First-principles data

Task: estimate the HSE06 result for Ge1 Si3 in P4̄m2 (under biaxial strain of -1.5% in the (001) plane).
Answer: calculated band gap 0.77 eV

Experiment gives ZnSe0.5Te0.5 (alloy, F-43m) a band gap of 2.3 eV.
Task: estimate the r2SCAN+SOC result for Se1 Te1 Zn2 in R3m.
Answer: calculated band gap 0.78 eV

As measured, RuO2 (rutile, P42/mnm) at ambient pressure has a band gap of 0 eV (metallic, no gap).
Task: estimate the LAK result for fluorite RuO₂ (under an applied pressure of 6 GPa).
Answer: calculated band gap 1.14 eV

Experimentally, MoO3 (orthorhombic alpha-MoO3, Pnma) has a band gap of 3.2 eV.
Q: What does PBE give for ε-MoO₃?
A: The calculated band gap is 1.86 eV.